Calculated properties

Compound; Space group; Theory; Volume per atom [Å³ per atom]; measured
Sn2Te5; C2/m; HSEsol; 34.0; -
MgO3Zr; R3c; r2SCANh; 11.4; -
ordered Mg0.75Cd0.25O; Pm-3m; r2SCAN; 10.6; -
Ga3OsU; Pnma; r2SCAN; 18.9; -
InSe4Zr2; P2/m; r2SCAN; 28.6; -
La2O10Ti3Zn; I-4m2; HSE06; 12.3; -
CuGaTe2; P-4m2; HSE06; 27.6; -
rock salt AsTh; -; r2SCAN; 27.1; volume 26.62 Å³/atom (diffraction)
AlPSeZn; Pca21; r2SCAN+rVV10; 21.4; -
BiInTe; Pnma; r2SCAN+rVV10; 34.5; -
NaO6SbSrZr; F-43m; r2SCAN; 13.1; -
Rb2Te3; Pnma; HSE06; 42.4; volume 40.83 Å³/atom (diffraction)
CuMnNiO4; P4122; r2SCAN+U; 10.1; -
Nb3Rh; Pm-3n; r2SCAN; 17.1; volume 16.73 Å³/atom (diffraction)
NiAlW2O8; P1; r2SCAN+U; 10.3; -
Ba2O7Si2Zn; P-421m; r2SCAN+U; 15.2; Ba2O7Si2Zn (C2/c): volume 14.81 Å³/atom (293 K, diffraction)
NaAg2Te2; P-3m1; optB86b-vdW; 26.9; -
Mn2NiTe4; Fd-3m; r2SCAN; 25.1; -
BaCu2Ga; P63/mmc; r2SCAN; 22.5; -
Ba3O8V2; R-3m; r2SCAN; 15.9; volume 15.88 Å³/atom (diffraction)
HoVO4; I41/a; r2SCAN; 11.6; HoVO4 (I41/amd): volume 13.30 Å³/atom (diffraction)
CuNi9O10; P-1; r2SCAN+U; 9.2; -
BaBPO5; P3221; r2SCAN+rVV10; 12.7; volume 12.77 Å³/atom (diffraction)
Ba3In2O6; I4/mmm; r2SCAN; 17.4; volume 17.29 Å³/atom (diffraction)
tetragonal double perovskite GaO6SbSr2; -; r2SCAN; 12.2; -
BaIn; Cmcm; r2SCAN+rVV10; 35.4; -
cubic SeZn; -; r2SCAN+rVV10; 22.4; volume 22.76 Å³/atom (diffraction)
columbite-type O2Sn; -; HSE06; 11.8; O2Sn (P42/mnm): volume 11.92 Å³/atom (diffraction)
CuO4Ru; Pnc2; r2SCAN; 10.0; -
AsO3Sc; Pnma; r2SCAN; 11.9; -
BaCa2Si3O9; P-1; r2SCAN+rVV10; 13.1; volume 13.20 Å³/atom (diffraction)
IrTc; P-6m2; r2SCAN; 14.1; -